First-principles data

PET-MAD-S 1.6 (machine-learned potential) predicts that tetragonal In₂AlNAs₂ (space group I-4m2) has a bulk modulus B of 79 GPa.
MACE-MPA-0 (machine-learned potential) gives Cd5S4Se (space group Immm) a bulk modulus B of 67 GPa.
Measurements on CdO (Fm-3m) find a bulk modulus of 150 GPa (powder, high-pressure X-ray diffraction). r2SCAN meta-GGA gives CdO (space group Fm-3m) a bulk modulus B of 150 GPa.
DFT-LDA predicts that hexagonal MoPb₂ (space group P6₂22) has a bulk modulus B of 115 GPa.
PET-OMat-S (machine-learned potential) gives tetragonal NiGa₂Se₄ (space group I-42m) a bulk modulus B of 31 GPa.
DFT (PBEsol) gives tetragonal K₄HF₃ (space group P4/mmm) a bulk modulus B of 28 GPa.
DFT (PBE) predicts that B2 AlPd (space group Pm-3m) has a bulk modulus B of 156 GPa.
rVV10 gives B2NP (space group C2/m) a bulk modulus B of 90 GPa.
SevenNet-0 (machine-learned potential) gives trigonal AlBNSb (space group P3m1) a bulk modulus B of 80 GPa.
GFN1-xTB (tight binding) gives hexagonal SiGe (space group P6₃/mmc) a bulk modulus B of 104 GPa.
PET-OMat-S (machine-learned potential) gives tetragonal BeCd₃O₄ (space group I-42m) a bulk modulus B of 113 GPa.
PET-OMat-S (machine-learned potential) gives orthorhombic Cd₃BeZnSeTe₄ (space group C222) a bulk modulus B of 42 GPa.
DFT (PBE) predicts that Zr2N2O (space group I4/mmm) has a bulk modulus B of 148 GPa.
Experiment gives WS2 (P63/mmc) a bulk modulus of 61 GPa. rev-vdW-DF2 gives tungstenite (WS₂) (space group P6₃/mmc) a bulk modulus B of 64 GPa.
SevenNet-0 (machine-learned potential) predicts that orthorhombic GaIn₇N₈ (space group Pmm2) has a bulk modulus B of 118 GPa.
Experimentally, SiO2 (P42/mnm) has a bulk modulus of 316 GPa (stishovite). DFT-LDA gives stishovite (SiO₂) (space group P4₂/mnm) a bulk modulus B of 313 GPa.